Calculated properties

hexagonal BN by rev-vdW-DF2 => electron effective mass m* 0.52 m_0
CuInSn2O6 (space group R3) by r2SCAN meta-GGA => average volume per atom 12.4 Å3/atom
cubic Pd2Sn3Pb (space group Pn-3m) by PET-OMat-S (machine-learned potential) (remark: without LO-TO splitting) => highest phonon wavenumber at q = 0 (without LO–TO splitting) 142 cm⁻¹
hexagonal close-packed Ru, (0001) in-plane biaxial strain of -0.8% by sX-LDA => calculated electronic band gap 0.00 eV; vs lab value: unstrained Ru (hexagonal, P63/mmc): band gap = 0 eV (a metal, no gap)
CuPt-ordered Ga2PAs (space group R3m), at 2 GPa by DFT-LDA => lowest optical phonon frequency at Γ (imaginary shown as negative) 67.07 cm⁻¹
CrHfF6 (space group I4/mmm), spins alternating (001) planes by HSEsol => maximum local spin moment 3.757 Bohr magnetons
trigonal Ga5AlN3As3 (space group P3m1), (0001) in-plane biaxial strain of -1.2% by DFT (PBEsol) => average volume per atom 16.2 Å3/atom
trigonal HfMo2CrN4 (space group P3m1) by MACE-MPA-0 (machine-learned potential) => G_Hill 135.2 GPa, VRH Young's modulus 353.3 GPa, second-order elastic constant C11 439.6 GPa, second-order elastic constant C12 179.1 GPa, second-order elastic constant C13 238.2 GPa, second-order elastic constant C33 592.9 GPa
C18H16Cl2N4O2S2 (space group P-1) by MGGAC => calculated direct gap Eg,dir 3.088 eV
YTiMoIr2 (space group I-4m2) by PET-OMAD-S (machine-learned potential) => heat of formation -0.52 eV atom⁻¹
hexagonal TaN (space group P63mc) by DFT-LDA => electronic DOS in a window of about ±0.2 eV centered on the Fermi energy 0.222 states/eV per atom
trigonal Ta2CSeTe (space group P3m1) by r2SCAN+D3(BJ) => second-order elastic constant C33 76.47 GPa, second-order elastic constant C44 25.67 GPa, ν (Hill average) 0.203
NaBa2Sr2B3N6 (space group Fmmm), on the lattice of NaSr2Pb2B3N6 by AM05 => electron effective mass m* 0.38 m_0
tetragonal MgPd4Zn3 (space group P4/mmm) by MACE-MPA-0 (machine-learned potential) => average volume per atom 14.8 Å3/atom
orthorhombic Ti2WSn (space group Cmcm) by r2SCAN meta-GGA => electronic DOS in a window of about ±0.2 eV centered on the Fermi energy 0.340 states/eV per atom
orthorhombic Ni3Fe3Cu2 (space group Cmmm) by HSE06 hybrid DFT => calculated electronic band gap 0.00 eV
tetragonal Mg2La2Sb2P (space group I4/mmm) by MACE-MPA-0 (machine-learned potential) => second-order elastic constant C44 22.78 GPa, ν (Hill average) 0.244, polycrystalline longitudinal elastic wave velocity vl 4.337 km s⁻¹, polycrystalline transverse sound velocity 2.525 km s⁻¹, Debye temperature from elastic wave velocities 274.8 K
tetragonal CHN, at 1.5 GPa by HSE06+BSE => exciton binding energy (lowest direct state) 3.820 eV, lowest bright exciton energy 5.466 eV, refractive index n at 589 nm with electron-hole interaction 1.687
YSeCl (space group Pmmn) by rev-vdW-DF2 (remark: doubtful) => directionally averaged hole effective mass (harmonic mean) 0.679 m_0
tetragonal NbP (space group I41md) by DFT (PBEsol) => G_Hill 115.4 GPa, VRH Young's modulus 291.0 GPa, second-order elastic constant C11 347.7 GPa, second-order elastic constant C12 166.9 GPa, second-order elastic constant C13 134.2 GPa, second-order elastic constant C33 279.6 GPa; vs lab value: C11 = 350 GPa (tetragonal non-centrosymmetric, single crystal, 77 K, ultrasound pulse-echo), C33 = 280 GPa (tetragonal, 1.8 K, ultrasound pulse-echo with density)
Zr3NbSe8 (space group P-6m2) by r2SCAN+D3(BJ) => heat of formation -1.29 eV atom⁻¹
monoclinic Sr2ZnNSb (space group P21/m) by r2SCAN meta-GGA (remark: doubtful: it includes the strain energy of another functional's geometry) => heat of formation -0.91 eV atom⁻¹
rhombohedral KZrS2 (space group R-3m) by r2SCAN meta-GGA => lattice constant a 3.745 Å, c lattice constant 22.25 Å, ρ_calc 3.584 g/cm^3, mean NN distance 2.745 Å; vs lab value: a = 3.718, c = 22.2 Å (Ia (α-NaFeO2 type), X-ray powder diffraction)
GaB2NP2 (space group P3m1), on the lattice of GaB2NAs2 by DFT (PBEsol) => Debye temperature from elastic wave velocities 776.4 K